Computed values

Compound	Space group	Case	experiment	Functional	Remark	top zone-centre optical mode [cm-1]
TaMoPt2	Pmm2	-	-	MACE-MPA-0 (machine-learned potential)	without LO-TO splitting	169
orthorhombic Li$_4$Cl$_3$Br	Cmmm, orthorhombic	-1% uniaxial strain along [100]	-	PET-OMAD-S (machine-learned potential)	without LO-TO splitting	413
SnSSe	-	sheet	-	PET-OMAD-S (machine-learned potential)	without LO-TO splitting	321
trigonal Mg$_3$ZnSe$_4$	P3m1, trigonal	-	-	LDA	without LO-TO splitting	332
Nb$_2$CGe MAX phase	P6$_3$/mmc, hexagonal	-	-	PET-OMat-S (machine-learned potential)	without LO-TO splitting	598
MgZn2S3	P3m1	+2% biaxial strain in the (0001) plane	-	LDA	without LO-TO splitting	379
tetragonal W$_3$MoO$_{12}$	P4, tetragonal	-	-	MACE-MPA-0 (machine-learned potential)	without LO-TO splitting	1022
rhombohedral CuAgTa$_2$O$_6$	R32, rhombohedral	-	-	PBEsol	without LO-TO splitting	869
tetragonal In$_2$AsSb	P-4m2, tetragonal	-	-	LDA	without LO-TO splitting	210
SnO	-	sheet, -1% biaxial strain in its plane	-	PBE	without LO-TO splitting	515
tetragonal Ba$_2$Zr$_2$Ni$_3$O$_8$	I4/mmm, tetragonal	-	-	MACE-MPA-0 (machine-learned potential)	without LO-TO splitting	490
Mo4GaSe4S4	Cm	-	-	PET-OMat-S (machine-learned potential)	without LO-TO splitting	436
orthorhombic Na$_2$PtO$_2$	Immm, orthorhombic	-2.4% biaxial strain in the (001) plane	-	PET-OMAD-S (machine-learned potential)	without LO-TO splitting	583
B20 NiSi	-	-	NiSi (Pnma): highest zone-centre phonon 398 cm⁻¹ (film, Raman scattering at room temperature)	PET-MAD-S 1.6 (machine-learned potential)	without LO-TO splitting	384
MgSc2HfO6	Imm2	-	-	SevenNet-l3i5+D3(BJ) (machine-learned potential)	without LO-TO splitting	686
tetragonal ZnSn$_3$O$_4$	P4mm, tetragonal	-	-	rev-vdW-DF2	without LO-TO splitting	540
L10 TiGa	P4/mmm	+1.2% uniaxial strain along [001]	-	PBE	without LO-TO splitting	253
Pb5S4Te	I-4m2	-	-	PET-OMat-S (machine-learned potential)	without LO-TO splitting	216
orthorhombic CeNO$_4$	Cmcm, orthorhombic	-	-	MACE-MPA-0 (machine-learned potential)	without LO-TO splitting	1249
hexagonal HfTiB$_4$	P6/mmm, hexagonal	+1.2% uniaxial strain along [0001]	-	PBEsol	without LO-TO splitting	874
monoclinic Pb$_2$ZrSnO$_6$	Cm, monoclinic	-	-	SevenNet-0 (machine-learned potential)	without LO-TO splitting	734
orthorhombic HfO$_2$	Pnma, orthorhombic	-	HfO2 (monoclinic, P21/c): highest zone-centre phonon 774 cm⁻¹ (highest Raman-active mode, Raman spectroscopy)	PBE	doubtful; without LO-TO splitting	951
InGaSb2	P3m1	-1% uniaxial strain along [11-20]	-	PBE+D3	without LO-TO splitting	220
rhombohedral Na$_4$HgAs$_2$	R-3m, rhombohedral	on the lattice of Na4HgP2	-	r2SCAN	without LO-TO splitting	250
orthorhombic Cd$_2$GaTaP$_4$	Pmm2, orthorhombic	-	-	PBEsol	without LO-TO splitting	397
tetragonal ScIrSi$_3$	I4mm, tetragonal	-	-	PBE	without LO-TO splitting	443
hexagonal WS$_2$	P6$_3$/mmc, hexagonal	+4.5% uniaxial strain along [1-100], other dimensions held	WS2 (P63/mmc): highest zone-centre phonon 438 cm⁻¹ (at 300 K, by infrared reflectance, on a pressed pellet)	PBE+D3(BJ)	without LO-TO splitting	427
monoclinic Al$_6$N$_5$P	Cm, monoclinic	-	-	PET-OMat-S (machine-learned potential)	without LO-TO splitting	770
rhombohedral Ga$_3$Al$_2$Sb$_2$As$_3$	R3m, rhombohedral	-	-	MACE-MPA-0 (machine-learned potential)	without LO-TO splitting	337
In4PAs3	Pmm2	+3.6% biaxial strain in the (001) plane	-	GFN1-xTB (tight binding)	without LO-TO splitting	319
tetragonal LaAlPb	I4$_1$md, tetragonal	-	-	PET-MAD-S 1.6 (machine-learned potential)	without LO-TO splitting	303
2H-AlCuO$_2$	-	-	AlCuO2 (delafossite 3R, R-3m): highest zone-centre phonon 773 cm⁻¹ (powder, 300 K, Raman spectroscopy)	PBEsol	without LO-TO splitting	835